HfBiZn (space group P4/mmm), (110) surface plane, 9.1 Å thin film by r2SCAN (remark: doubtful: the cells may differ in a second way, such as a distortion that only some of them made, so their differences needn't come from the stated change) -> work function 4.24 eV
theta-Al2Cu (space group I4/mcm), (100) surface plane, 6.1 Å thin film by r2SCAN -> work function 4.69 eV
ThRu2B2 (space group Fddd), (001) surface plane, 5.0 Å thin film by PBEsol -> work function 3.32 eV
AlAs, (110)-cut slab, ca. 14 Å thick, outermost arsenic exchanged for nitrogen by PBE -> work function 4.64 eV
L12 Fe3Ge, (111) surface plane, 4.2 Å thin film by LDA -> work function 4.59 eV
trigonal BaSi2, (11-20) surface plane, 8.2 Å thin film by PBEsol -> work function 2.92 eV
HfZrTiSe6, Bi incorporated on the Ti sublattice (Bi_Ti) in a sheet, 1 out of 4 by PBEsol -> work function 5.71 eV
PdBiSb (space group P-1), (001) surface, 12.6 Å film by PBE -> work function 3.98 eV
In2PAs, (11-20)-cut slab, t_film ≈ 10 Å, surface ∥ parent {110}_cubic by PBEsol -> work function 4.59 eV
CaB6 (space group Pm-3m), (110) surface, 5.9 Å film by LDA (remark: doubtful) -> work function 5.35 eV; vs experiment: CaB6 (Pm-3m): work function = 2.86 eV (Richardson constant 2.6 A/cm2K2)
Ti (space group Fm-3m), (001) surface, 12.3 Å film by WC -> work function 4.10 eV; vs experiment: Ti (P63/mmc): work function = 4.33 eV
hcp Rh (space group P63/mmc), (0001) surface, 11.0 Å film by LDA -> work function 5.61 eV; vs experiment: Rh (phase not stated): work function = 4.8 eV (polycrystal, from Richardson plot, thermionic emission)
B2 NiAl, (110) surface plane, 10.2 Å thin film by PBEsol -> work function 4.98 eV; vs experiment: work function = 4.81 eV (CsCl structure (B2), (110) face, photoemission low-energy cutoff)
PtCdSb3 (space group I4mm), sheet, 2 layers by LDA (remark: doubtful) -> work function 4.55 eV
TaNbCN (space group Cm), (010) surface plane, 7.5 Å thin film by PBE -> work function 4.17 eV
MoSn2 (space group P6_222), (0001) surface plane, 9.8 Å thin film by SCAN -> work function 4.19 eV